DFT results

With PET-OMAD-S+D3(BJ) (machine-learned potential), we obtain for Zn2SSe (P-4m2) (-3% biaxial strain in the (001) plane, other dimensions held) a strain energy E_s of 19.54 meV per atom and an avg. in-plane stress (+ = tension) of -5.575 GPa.
Calculations on hexagonal close-packed Ti ((0001) in-plane biaxial strain of -3.6%) with PET-OMAD-S (machine-learned potential) (remark: without LO-TO splitting) yield a highest Γ-point phonon frequency of 224 cm^-1.
With GFN1-xTB (tight binding), we obtain for tetragonal ordered In0.5Ga0.5N (P-4m2) ((110) in-plane biaxial strain of +2%) a strain energy E_s of 4.255 meV per atom and an avg. in-plane stress (+ = tension) of 2.277 GPa.
Calculations on cassiterite (SnO2) with GGA-PBEsol yield a bulk modulus B_0 of 192 GPa. Measurements on it find a bulk modulus of 212.3 GPa (adiabatic).
Calculations on cubic Au2S (Pn-3m) (4 GPa) with rSCAN yield a CBM effective mass of 0.19 m_0.
Calculations on orthorhombic BaBr2 (Pnma) with GGA-PBEsol yield a Voigt–Reuss–Hill shear modulus of 10.48 GPa, an isotropic Young's modulus in the Voigt–Reuss–Hill (VRH) scheme of 27.98 GPa, a Poisson's ratio ν_H in the Hill approximation of 0.334, a polycrystalline longitudinal sound velocity of 2.904 km s⁻¹ and a polycrystalline shear wave velocity of 1.449 km s⁻¹.
Calculations on cubic antiperovskite K3IO with GGA-PBEsol yield a computed E_gap of 1.08 eV.
Calculations on cubic LiI ((001) in-plane biaxial strain of +1.5%) with GGA-PBEsol (remark: doubtful) yield a CBM effective mass of 0.28 m_0.
With GGA-PBEsol, we obtain for cubic TaV3 (Fm-3m) a volume per atom of 14.2 Å³ per atom.
With DFT-LDA, we obtain for tetragonal ordered Sc0.5Al0.5N (P-4m2) ((100) in-plane biaxial strain of +1.5%) a hole effective mass (harmonic mean over directions) of 1.843 m_0.
Calculations on thiogallate-type CdAl2Se4 with HSE yield a computed E_gap of 3.12 eV. Measurements on it find a band gap of 2.95 eV (single crystal, 295 K, transmittance and reflectance).
With HSE, we obtain for tetragonal In2AlPAs2 (I-4m2) a computed E_g (direct) of 1.512 eV.
Calculations on trigonal AlBN2 (P3m1) with RPBE yield a hole effective mass (harmonic mean over directions) of 0.792 m_0.
With r²SCAN+rVV10, we obtain for berndtite (SnS2) (P-3m1) a hole effective mass (harmonic mean over directions) of 1.335 m_0.
Calculations on tetragonal LiPN2 (I-42d) (20 GPa) with revPBE yield a CBM effective mass of 0.43 m_0.
With GGA-PBEsol, we obtain for rhombohedral Sr2PI (R-3m) (with the lattice vectors of Ca2PI) a computed E_g (direct) of 1.016 eV.
Calculations on zincblende CdS with DFT-LDA yield a volume per atom of 24.0 Å³ per atom. Experimentally, it has a volume of 24.81 Å³/atom (diffraction).
Calculations on hexagonal HfSc3B8 (P6/mmm) with GGA-PBEsol yield a volume per atom of 9.8 Å³ per atom.
With GGA-PBEsol, we obtain for cubic ordered HgTe0.75S0.25 (P-43m) a heat of formation of -0.13 eV per atom.
Calculations on D022 TiAl3 (-0.8% uniaxial strain parallel to [001]) with GGA-PBE yield an electronic DOS in a window of about ±0.2 eV centered on the Fermi energy of 0.454 states/eV per atom, an average Fermi velocity of 4.467 10⁵ m/s, a strain energy E_s of 0.775 meV per atom and a σ (uniaxial, tension positive) of -1.669 GPa.
Calculations on B2 PdCu (Pm-3m) (+2% uniaxial strain parallel to [110]) with GGA-PBEsol yield a lowest optical-branch frequency at the BZ center (negative for an imaginary mode) of 214.1 cm^-1, a total EPC strength λ of 0.117 and a conduction-electron mean free path at 300 K of 26.94 nm.
With GW (G0W0@PBE), we obtain for tetragonal KLiTe (P4/nmm) (+2% uniaxial strain parallel to [001]) a computed E_gap of 3.85 eV.
Calculations on hexagonal NbTa2CN2 (P-6m2) with PET-OMat-S (machine-learned potential) yield a Voigt–Reuss–Hill shear modulus of 195.2 GPa, an isotropic Young's modulus in the Voigt–Reuss–Hill (VRH) scheme of 484.4 GPa, an elastic stiffness constant C11 of 558.1 GPa, an elastic stiffness constant C12 of 166.1 GPa, an elastic stiffness constant C13 of 163.1 GPa and an elastic stiffness constant C33 of 723.4 GPa.
With GGA-PBEsol, we obtain for cubic Na3VSe4 (I-43m) a computed E_gap of 0.54 eV.